{"compound": "hexagonal VN (vanadium(III) nitride)", "space_group": "P63/mmc, no. 194", "method": "PET-MAD-S 1.6 (machine-learned potential)", "formation enthalpy [eV/atom]": -1.31, "expt.": "VN (face centred cubic, Fm-3m): formation enthalpy -218 kJ/mol"}
{"compound": "monoclinic HfN6Ti5", "space_group": "P2/m, no. 10", "method": "DFT (PBEsol)", "formation enthalpy [eV/atom]": -1.94}
{"compound": "B11 CuTi", "method": "DFT (PBEsol)", "remark": "doubtful: it includes the strain energy of another functional's geometry", "formation enthalpy [eV/atom]": -0.13, "expt.": "formation enthalpy -22.2 kJ/mol (powder, calorimetry)"}
{"compound": "orthorhombic Si6Ta2Zr", "space_group": "C222, no. 21", "method": "DFT (PBE)", "formation enthalpy [eV/atom]": -0.50}
{"compound": "monoclinic GeN2OSi", "space_group": "Cc, no. 9", "method": "MACE-MPA-0+D3(BJ) (machine-learned potential)", "formation enthalpy [eV/atom]": -1.25}
{"compound": "monoclinic Mo3TaW4", "space_group": "Pm, no. 6", "method": "DFT (PBEsol)", "formation enthalpy [eV/atom]": 0.07}
{"compound": "Fe3Co2Ni3", "space_group": "P-4m2", "method": "SevenNet-l3i5 (machine-learned potential)", "formation enthalpy [eV/atom]": -0.06}
{"compound": "cubic Hg3PbS4", "space_group": "Pm-3m, no. 221", "method": "SCAN", "remark": "doubtful: it includes the strain energy of another functional's geometry", "formation enthalpy [eV/atom]": -0.14}